{"formula": "V2CrBC2", "sg": "Cmcm", "xc": "r2SCAN", "formation energy [eV per atom]": -0.55}
{"formula": "Na2PtH4", "sg": "P4/mmm", "xc": "HSE06", "calculated least direct gap [eV]": 0.82}
{"formula": "Fe5F14", "sg": "C2", "xc": "r2SCAN+U", "formation energy [eV per atom]": -2.58}
{"formula": "ThMgAl", "sg": "I4/mmm", "case": "no spin", "xc": "r2SCAN", "shear modulus [GPa]": 40, "Young's modulus [GPa]": 100}
{"formula": "AuZn", "sg": "P213", "xc": "PBE", "density [g/cm³]": 13.24, "cohesive energy [eV/atom]": 2.30, "states at Fermi level [per eV per atom]": 0.30}
{"formula": "Li7Ag5S6", "sg": "C2", "xc": "r2SCAN+rVV10", "density [g/cm³]": 4.24, "energy above competing phases [meV/atom]": 32, "cohesive energy [eV/atom]": 3.43}
{"formula": "Mg2FeWO6", "sg": "P1", "xc": "r2SCAN+U", "volume [Å³ per atom]": 11.0}
{"formula": "Tl3BSe3", "sg": "P21/m", "xc": "r2SCAN", "volume [Å³ per atom]": 28.6, "experiment": "volume = 27.18 Å³/atom (diffraction)"}
{"formula": "Li2HgS2", "sg": "I4/mmm", "xc": "r2SCAN", "volume [Å³ per atom]": 26.5}
{"formula": "Zr3Cr2Ga3", "sg": "P63/mcm", "xc": "PBEsol", "largest atomic moment [μB]": 1.91, "magnetisation [T]": 0.00, "size of the spin polarisation at Fermi level [%]": 0.0, "lead of parallel spins over the best other order [meV per magnetic atom]": -71}
{"formula": "Ti7W", "sg": "P-1", "xc": "r2SCAN", "largest atomic moment [μB]": 0.78, "magnetisation [T]": 0.00, "size of the spin polarisation at Fermi level [%]": 0.0, "lead of parallel spins over the best other order [meV per magnetic atom]": -8}
{"formula": "BaLaSbO", "sg": "P4/nmm", "xc": "r2SCAN+rVV10", "magnetic moment [μB per atom]": 0.00}